Computed values

CrFCl₂ (space group #71) ((001) biaxial strain, ε∥ = +2%, ε⊥ = 0) was studied in PBEsol+DMFT, where its maximum dynamically screened moment of a d shell in the paramagnetic state equals 3.018 μ_B and its highest instantaneous on-site magnetic moment of the d electrons equals 3.151 μ_B. the Hf-Ti-Pd compound HfTiPd₆ (space group #123) was studied in DFT-HSE06 (remark: doubtful: the average over energy may be far from the value at the Fermi level itself, and can even change the other way), where its DOS within ~0.4 eV of EF equals 0.420 states/eV per atom. C₁₆H₁₁IO (space group #1) was studied in r²SCAN+D3(BJ), where its harmonic average of the effective mass of holes over crystal directions equals 2.437 m₀. As measured, Sr2La2NiW2O12 (R-3) at ambient pressure has a saturation moment per atom of 0.1016 μB (powder, 2 K, SQUID saturation magnetization). Within DFT-PBEsol, Sr₂La₂NiW₂O₁₂ (space group #166) (under 5 GPa pressure) is found to have a total magnetic moment per atom of 0.11 Bohr magnetons per atom. Within DFT (LDA), rubidium magnesium arsenide (RbMg₄As₃) (space group #123) is found to have a harmonic average of the effective mass of holes over crystal directions of 0.604 m₀. C₁₂H₄F₄At₂O₂ (space group #2) was studied in rVV10, where its bulk elastic modulus equals 14 GPa. the Ni-Ga compound Ni₃Ga (space group #139) was studied in PET-OMat-S (machine-learned potential), where its V/N equals 11.4 Å3/atom. GeSiO4 (space group Cc) was studied in MACE-MPA-0 (machine-learned potential), where its energy relative to the Cm ordering with 75% unlike pairs equals -5.007 meV/atom. the Ti-Mo-Co compound Ti₄MoCo (space group #65) was studied in MACE-MPA-0 (machine-learned potential) (remark: without LO-TO splitting), where its top zone-centre optical mode equals 241 1/cm. the Ti-V-Pt compound Ti₂VPt (space group #40) was studied in DFT-r2SCAN, where its V/N equals 15.0 Å3/atom. Within EAM (force field), Ti5Al (space group Cmmm) (+0.8% biaxial strain in the (001) plane) is found to have a V/N of 17.4 Å3/atom. Within DFT-r2SCAN, the Hf-Cu-Ga compound HfCuGa₂ (space group #63) is found to have a formation energy of -0.36 eV atom⁻¹.